When ordered BeHg₀.₅Zn₀.₅Te₂ (P3m1, no. 156) is calculated with HISS+SOC (remark: without LO-TO splitting), the highest-frequency Γ mode without LO–TO splitting is 495 cm-1.

We ran HSE06 on BP (P4₂/mnm, no. 136) (remark: without LO-TO splitting) and found that its highest-frequency Γ mode without LO–TO splitting is 888 cm-1. Experimentally, BP (zinc blende, F-43m) has a highest zone-centre phonon of 794 cm⁻¹ (300 K, Raman scattering).

When CsBi₂F₇ (Cmmm, no. 65) (uniaxially strained by +0.75% along [001]) is calculated with PET-MAD-S 1.6 (machine-learned potential) (remark: without LO-TO splitting), the highest-frequency Γ mode without LO–TO splitting is 449 cm-1.

We ran CHGNet 0.3.0 (machine-learned potential) on BeZn2Se3 (P3m1) (at 1 GPa) (remark: without LO-TO splitting) and found that its highest-frequency Γ mode without LO–TO splitting is 544 cm-1. Measurements on BeZn2Se3 (alloy, F-43m) at ambient pressure find a highest zone-centre phonon of 466 cm⁻¹ (Raman backscattering).

We ran PBEsol on Ta₅NbN₆ (P6̄, no. 174) (remark: without LO-TO splitting) and found that its highest-frequency Γ mode without LO–TO splitting is 697 cm-1.

We ran r2SCAN on rock-salt GaTe (Fm-3m) (-1% uniaxial strain along [111]) (remark: without LO-TO splitting) and found that its highest-frequency Γ mode without LO–TO splitting is 76 cm-1. In experiments on unstrained GaTe (C2/m), the highest zone-centre phonon is 284 cm⁻¹ (Raman scattering).

When wolframite-type GaTaO₄ (-2.4% (001) biaxial strain) is calculated with r2SCAN (remark: without LO-TO splitting), the highest-frequency Γ mode without LO–TO splitting is 875 cm-1.

We ran PBEsol on TiNbGaC (P63mc) (remark: without LO-TO splitting) and found that its highest-frequency Γ mode without LO–TO splitting is 662 cm-1.

We ran PET-OMAD-S+D3(BJ) (machine-learned potential) on ordered In₀.₂Al₀.₈As₀.₄Sb₀.₆ (Cm, no. 8) (uniaxially strained by +2% along [010]) (remark: without LO-TO splitting) and found that its highest-frequency Γ mode without LO–TO splitting is 348 cm-1.

We ran HSE06 on InVSe₂ (P6̄m2, no. 187) ([0001]–[11̄00] shear strain: +2.25%) (remark: without LO-TO splitting) and found that its highest-frequency Γ mode without LO–TO splitting is 400 cm-1.

When Na₃TeF (Pm3̄m, no. 221) (uniaxially strained by +3.6% along [111]) is calculated with r2SCAN (remark: without LO-TO splitting), the highest-frequency Γ mode without LO–TO splitting is 229 cm-1.

When ScAuO₂ (R3̄m, no. 166) is calculated with r2SCAN (remark: without LO-TO splitting), the highest-frequency Γ mode without LO–TO splitting is 669 cm-1.

When Rb₂SrCd₂S₄ (C2/m, no. 12) (-2% (001) biaxial strain) is calculated with r2SCAN (remark: without LO-TO splitting), the highest-frequency Γ mode without LO–TO splitting is 302 cm-1.

When MgScNi (Cmcm, no. 63) is calculated with PBEsol (remark: without LO-TO splitting), the highest-frequency Γ mode without LO–TO splitting is 389 cm-1.

We ran PBEsol on 211 MAX phase Ta₂AlC (+2.4% (101̄0) biaxial strain, out-of-plane dimension fixed) (remark: without LO-TO splitting) and found that its highest-frequency Γ mode without LO–TO splitting is 667 cm-1.

When CsAlSe₃ (Cc, no. 9) is calculated with HSE06 (remark: without LO-TO splitting), the highest-frequency Γ mode without LO–TO splitting is 404 cm-1.

We ran r2SCAN+D3(BJ) on Ti₂Sn₃S₇Se₃ (P3m1, no. 156) (remark: without LO-TO splitting) and found that its highest-frequency Γ mode without LO–TO splitting is 372 cm-1.

We ran PBEsol on ZnAgAl₂ (P4/mmm, no. 123) (remark: without LO-TO splitting) and found that its highest-frequency Γ mode without LO–TO splitting is 231 cm-1.

We ran r2SCAN on Ca₃SiO (Imma, no. 74) (remark: without LO-TO splitting) and found that its highest-frequency Γ mode without LO–TO splitting is 396 cm-1.

We ran HSE06 on FePtRhGe (F4̄3m, no. 216) (remark: doubtful: the run may have ended in a false, metastable or unconverged electronic or spin state; without LO-TO splitting) and found that its highest-frequency Γ mode without LO–TO splitting is 217 cm-1.

When Mn₂IrSn (F4̄3m, no. 216) is calculated with HSE06 (remark: not the ground state; without LO-TO splitting), the highest-frequency Γ mode without LO–TO splitting is 228 cm-1.

We ran EAM (force field) on Zr₂Al (I4/mcm, no. 140) (uniaxially strained by +4.5% along [100]) (remark: without LO-TO splitting) and found that its highest-frequency Γ mode without LO–TO splitting is 351 cm-1.

When CuAu-type CuInS₂ is calculated with WC (remark: without LO-TO splitting), the highest-frequency Γ mode without LO–TO splitting is 305 cm-1. In the lab, CuInS2 (I-42d) shows a highest zone-centre phonon of 328 cm⁻¹ (infrared spectroscopy).

We ran r2SCAN on InAl4As4Sb (Imm2) (remark: without LO-TO splitting) and found that its highest-frequency Γ mode without LO–TO splitting is 373 cm-1.

We ran PBEsol on RbZnP (P6̄m2, no. 187) (remark: without LO-TO splitting) and found that its highest-frequency Γ mode without LO–TO splitting is 319 cm-1.

We ran PBEsol on HfZrCuZn (P4mm) (remark: without LO-TO splitting) and found that its highest-frequency Γ mode without LO–TO splitting is 182 cm-1.

When Mo2SSe2Te (R3m) (+1.2% biaxial strain in the (0001) plane) is calculated with rVV10 (remark: without LO-TO splitting), the highest-frequency Γ mode without LO–TO splitting is 394 cm-1.

We ran PBEsol on hcp Fe (P6₃/mmc, no. 194) (-1.5% (112̄0) biaxial strain) (remark: without LO-TO splitting) and found that its highest-frequency Γ mode without LO–TO splitting is 368 cm-1.

We ran BLYP on Rb₂SeBr₄ (I4/mmm, no. 139) (remark: without LO-TO splitting) and found that its highest-frequency Γ mode without LO–TO splitting is 155 cm-1.

When ordered SnS₀.₆Se₀.₄ (R3̄m, no. 166) (in the Pb₅S₃Se₂ lattice) is calculated with PET-MAD-S 1.6 (machine-learned potential) (remark: without LO-TO splitting), the highest-frequency Γ mode without LO–TO splitting is 206 cm-1.

When ordered Cs₀.₅Rb₀.₅TlHgS₂ (P2, no. 3) (+1% (001) biaxial strain, out-of-plane dimension fixed) is calculated with PBEsol (remark: without LO-TO splitting), the highest-frequency Γ mode without LO–TO splitting is 352 cm-1.

We ran r2SCAN+D3(BJ) on SO₃ (P2₁/c, no. 14) (+0.75% (001) biaxial strain) (remark: without LO-TO splitting) and found that its highest-frequency Γ mode without LO–TO splitting is 1526 cm-1.